First-principles data

Formula, Symmetry, System, Theory, Remark, Result, lab value
Cu2Co2Al7, C2/m, -, r2SCAN, -, formation enthalpy -0.27 eV/atom, -
Hg3Cd2S5, R-3m, -, PET-OMat-S (machine-learned potential), -, lowest Γ-point phonon frequency excluding acoustic modes (imaginary reported as negative) -118.5 cm^-1, -
iron phosphate (FePO4), I4_1/a, under 6 GPa pressure, HSE06, -, highest spin moment of any atom 4.238 μB, "FePO4 (Pnma): ordered moment 4.15 μB (for Fe, at 2 K, by neutron diffraction, on a powder)"
rubidium germanium chloride (RbGeCl3), Amm2, -, HSE06, doubtful: two programs disagree under PBEsol, theoretical energy gap 1.95 eV, "RbGeCl3 (P21/m): optical gap 3.9 eV (powder, UV-visible absorption edge)"
Ni7GaAs2, I4/mmm, -, r2SCAN, -, density of states within about 0.2 eV of the Fermi energy 0.439 states/eV per atom, -
C20H10Cl8O4, P-1, -, LDA, -, reciprocal of the direction-averaged inverse hole effective mass 2.020 m₀, -
TiTa4Re5, P4/mmm, lattice fixed to that of TiTa4Mn5, PBEsol, -, "second-order elastic constant C33 801.6 GPa; second-order elastic constant C44 200.7 GPa; polycrystalline Poisson's ratio ν (Hill average) 0.316; speed of sound (longitudinal, polycrystalline) 6.122 km s⁻¹; polycrystalline transverse sound velocity 3.178 km s⁻¹; Debye temperature derived from elastic moduli 443.1 K", -
Mg3ZnHf4Co6, Pm, -, PBEsol, -, V/N 15.4 Å^3/atom, -
MnPd2PtNi4, P4/mmm, -, SevenNet-0 (machine-learned potential), -, "second-order elastic constant C44 85.72 GPa; polycrystalline Poisson's ratio ν (Hill average) 0.345; speed of sound (longitudinal, polycrystalline) 4.798 km s⁻¹; polycrystalline transverse sound velocity 2.336 km s⁻¹; Debye temperature derived from elastic moduli 333.9 K", -
LiCu3ZrTe4, P-43m, -, PET-OMat-S (machine-learned potential), -, "speed of sound (longitudinal, polycrystalline) 3.102 km s⁻¹; polycrystalline transverse sound velocity 1.478 km s⁻¹; Debye temperature derived from elastic moduli 166.1 K", -
Ge5Si10C, P3m1, -, GFN1-xTB (tight binding), -, V/N 21.4 Å^3/atom, -
Cs2Ge2Se5, P21/c, -, HISS, -, electron effective mass 0.44 m₀, -
BaSrH2Br4, P1, "ordered, space group P1, 67% unlike pairs", PBEsol, -, reciprocal of the direction-averaged inverse hole effective mass 3.381 m₀; configurational energy (Pm ordering taken as zero) 1.451 meV atom⁻¹, -
Ta2Nb2Cr6CoNi, P2/m, -, MACE-MPA-0 (machine-learned potential), -, lowest Γ-point phonon frequency excluding acoustic modes (imaginary reported as negative) -30.50 cm^-1, -
Fe5Co2Pd, I-4m2, +1.5% biaxial strain in the (001) plane, EAM (force field), -, V/N 11.9 Å^3/atom, -
lead(II) oxide (PbO), Amm2, -, HSE06, -, theoretical minimum direct energy gap 3.039 eV, "PbO (P4/nmm): smallest direct gap 2.84 eV (300 K, optical absorption)"
MnB, I41/amd, -, r2SCAN+rVV10, -, magnetic moment 1.08 μ_B/atom, MnB (Pnma): saturation moment per atom 0.96 μB (0 K)
CaInBr3, R3m, -, r2SCAN, -, shear modulus (VRH average) 8.79 GPa; E_VRH 22.73 GPa; second-order elastic constant C11 31.10 GPa; second-order elastic constant C12 12.46 GPa; second-order elastic constant C13 13.55 GPa, -
C20H14N4, P-1, -, rVV10, doubtful: the cell isn't fully relaxed, V/N 9.6 Å^3/atom, "volume 10.10 Å³/atom (150 K, diffraction)"
FeSn4, P4/mcc, -, PET-OMat-S (machine-learned potential), doubtful: it relaxed to a cell whose proportions differ from the given one's by over 8%, "second-order elastic constant C44 30.28 GPa; polycrystalline Poisson's ratio ν (Hill average) 0.335; speed of sound (longitudinal, polycrystalline) 3.296 km s⁻¹; polycrystalline transverse sound velocity 1.641 km s⁻¹; Debye temperature derived from elastic moduli 190.8 K", -
Ti2SnPtS8, P2/m, -, HSE06+D3(BJ), -, theoretical minimum direct energy gap 1.262 eV, -
BaSrNH, P63mc, on the lattice of BaCaNH, DD-r2SCANH, -, theoretical minimum direct energy gap 2.405 eV; median photon energy of the optical transitions 5.895 eV, -
In2TaNbO8, P2, -, mBJ, -, strong-absorption onset (α = 10 μm⁻¹) 4.824 eV; spectral reflectance at 589 nm 11.86 %; refractive index at a wavelength of 589 nm 2.050; k at 589 nm 0.000; refractive index at a wavelength of 193 nm 2.375; k at 193 nm 0.946, -
Zr5MoSi4, P4/m, -, PBEsol, -, V/N 17.5 Å^3/atom, -